Simulation summary

r²SCAN+D4 gives the (1 0 0) surface plane of orthorhombic CaAuIn [#62] (10.9 Å film) an electron work function of 2.75 eV.

optPBE-vdW predicts that a sheet of 1T'-WTe2 [P21/m] (3 layers) has an electron work function of 4.68 eV. As measured, WTe2 (Pmn21) has a work function of 4.9 eV ((001) face, laser ARPES).

GGA-PBEsol gives a (001)-oriented slab of NiCuTe (about 12 Å thick (on the ordered crystal's own axes), with Ag for the outermost Cu) an electron work function of 4.24 eV.

r²SCAN+SOC predicts that the (1 1 0) surface plane of cubic ZrPtZnIn [#216] (6.9 Å film) has an electron work function of 4.34 eV.

GGA-PBEsol gives the (1 0 1) surface plane of tetragonal Zr3Fe2Rh [#123] (12.0 Å film) an electron work function of 3.83 eV.

r²SCAN+rVV10 gives a sheet of FeNb2S6 [C2/m] (1 layer) an electron work function of 5.58 eV.

optB88-vdW predicts that the (11-20) surface of Ru6Pt [R-3m] (6.7 Å film) has an electron work function of 4.88 eV.

SOGGA predicts that the (11-20) surface plane of rhombohedral SnGe8C [#160] (3.9 Å film) has an electron work function of 4.36 eV.